V_Pt^0 in trigonal K2PtC2 (P-3m1, no. 164) (supercell size: 30 atoms, reference: pure elements) was studied in r2SCAN, where its defect formation energy equals 2.12 eV.
Within MACE-MPA-0 (machine-learned potential), orthorhombic titanium orthosilicate (Cmmm, no. 65) is found to have a cell volume per atom of 9.3 A^3/atom.
M'-type yttrium orthotantalate(010) (5.4 Å thin film) was studied in HSE06@PBE, where its computed energy band gap equals 6.65 eV. As measured, YTaO4 (P2/c) has an optical gap of 5.1 eV (at an unstated temperature, from absorption and luminescence, on a powder).
A (111)-oriented film of gold (about 7 Å thick, with palladium in place of the outermost gold) was studied in PBEsol, where its nearest-neighbor distance averaged over all atoms equals 2.780 Å, its thickness between the outermost atoms equals 4.437 Å and its distance from a substituted site to the nearest host atom in the film equals 2.780 Å.
Within r2SCAN, Ga_Mg in tetragonal magnesium monoxide (P42/mnm, no. 136) (1 of 16 replaced) (remark: doubtful: it includes the strain energy of another functional's geometry) is found to have a substitution energy of 3.53 eV.
A 2D sheet of HfZrPtS6 was studied in LDA, where its computed energy band gap equals 1.24 eV.
Within PBEsol, a neutral Zr vacancy (site 1 of 3) in HfZr3N4 (C2/m) (32-atom cell) is found to have an average nearest-neighbor outward relaxation at the defect site of 0.080 Å and a maximum host-atom displacement of 0.111 Å.
Within MACE-MPA-0 (machine-learned potential), Zr6FeS2 (P-62m) is found to have a bulk modulus K of 151 GPa.
The (0001) surface of trigonal Te (P3121) (4.0 Å film) was studied in PBE, where its electron work function equals 4.14 eV. Experiment gives Te (P3121) a work function of 4.7 eV (contact potential).
Within PBE, Ti substituting for Sb in NaLiSbNbO6 (R3) (1 in 4) (remark: doubtful) is found to have a substitution energy of -3.30 eV.
Within PBEsol+D3(BJ), the (110) surface of chalcopyrite CuInSe2 (I-42d) (4.2 Å film) (remark: doubtful: it includes the strain energy of another functional's geometry) is found to have a surface energy σ of 0.58 J/m^2.
Hf substituting for Fe in bcc Fe (Im-3m) (6.25% Hf) was studied in PBE, where its lattice parameter a equals 2.889 Å, its average distance from the dopant site to its 8 nearest neighbors equals 2.575 Å and its change in average atomic volume equals 4.949 %.
Within r2SCAN+D3(BJ), a neutral S interstitial in TiSnS2Te2 (P3m1) (24-atom cell) (remark: doubtful) is found to have a density of electronic states g(E) within roughly 0.4 eV on either side of the Fermi level of 0.441 states/eV per atom.
Within LDA, tetragonal FeMn(101) (P4/mmm, no. 123) (4.0 Å thin film) (remark: doubtful: it includes the strain energy of another functional's geometry) is found to have a surface energy σ of 3.27 J/m^2.
Within PBE, orthorhombic GeZrO4(100) (Cmmm, no. 65) (6.5 Å thin film) is found to have an electron affinity (EA) of 6.10 eV.
Within PBE+D3(BJ), a 2D sheet of monoclinic PdTiMoS6 (Cm, no. 8) (number of layers: 1) (remark: doubtful) is found to have an electron work function of 5.66 eV.
Within r2SCAN+rVV10, As_Si (site 4 of 4) in monoclinic W3MoSi8 (P2/m, no. 10) (1 of 16 replaced) is found to have a density of electronic states g(E) within roughly 0.4 eV on either side of the Fermi level of 0.153 states/eV per atom.
The (010) surface of WRuO4 (Cmmm) (10.3 Å film) was studied in PW91, where its electron work function equals 5.05 eV.
Within PBEsol, the (100) surface of gamma-P3N5 (Imm2) (6.5 Å film) (remark: doubtful: it includes the strain energy of another functional's geometry) is found to have a surface energy σ of 3.66 J/m^2.
Within PBE+D3(BJ), a 2D sheet of monoclinic TiVSe2Te2 (Pm, no. 6) (number of layers: 1) is found to have a density of electronic states g(E) within roughly 0.2 eV on either side of the Fermi level of 0.522 states/eV per atom, a spin polarisation in the vicinity of the Fermi level of 42.11 % and a max. atomic spin moment m_s of 1.289 Bohr magnetons.
Within r2SCAN, monoclinic RuCo5(001) (P2/m, no. 10) (18.6 Å thin film) is found to have a total magnetic moment per atom of 1.69 Bohr magnetons per atom.
V_Sb^0 (site 2 of 5) in triclinic In2Ga3Sb5 (P1, no. 1) (supercell size: 30 atoms, reference: pure elements) was studied in PET-OMat-S (machine-learned potential), where its defect formation energy equals 1.75 eV.
Within PBEsol, orthorhombic ZnInAlO4 (Imma, no. 74) is found to have a cell volume per atom of 11.1 A^3/atom.
Within PBE, V_Ag^0 (site 1 of 7) in orthorhombic AuAg7 (Pmm2, no. 25) (32-atom supercell) is found to have a density of electronic states g(E) within roughly 0.4 eV on either side of the Fermi level of 0.262 states/eV per atom.
Within PBE+D3(BJ), monoclinic Nb2W2S5Te2Se (Pm, no. 6) (remark: doubtful: the average over energy may be far from the value at the Fermi level itself, and can even change the other way) is found to have a density of electronic states g(E) within roughly 0.4 eV on either side of the Fermi level of 0.370 states/eV per atom.
cubic AlIn3As4 (P-43m, no. 215) was studied in PBE, where its bulk modulus K equals 46 GPa.
tetragonal K2La2ZrSn3O12 (I4mm, no. 107) was studied in SevenNet-0 (machine-learned potential), where its cell volume per atom equals 14.0 A^3/atom.
BaPbBiSbS6 (Cm) was studied in vdW-DF-cx (remark: doubtful: the cell and its end members may not have kept one structure), where its enthalpy of mixing ΔH_mix from the C2/m end members Ba2BiSbS6 and Pb2BiSbS6 equals -2.823 meV/atom.
Within PBE+D3, a 2D sheet of monoclinic Sb2OTe2 (C2/m, no. 12) (2 monolayers) is found to have an electron band mass of 1.54 m₀.
Within LDA (VWN), a 2D sheet of monoclinic PbSnS2 (P21/m, no. 11) (number of layers: 1) is found to have a computed direct band gap of 1.401 eV.
Within MACE-MPA-0+D3(BJ) (machine-learned potential), a 2D sheet of orthorhombic WSSe (Imm2, no. 44) (2 monolayers) is found to have a cleavage energy E_cl of 0.54 J/m^2.
Within PBEsol, corundum divanadium trioxide(0001) (R-3c, no. 167) (4.7 Å thin film) is found to have a total magnetic moment per atom of 0.78 Bohr magnetons per atom.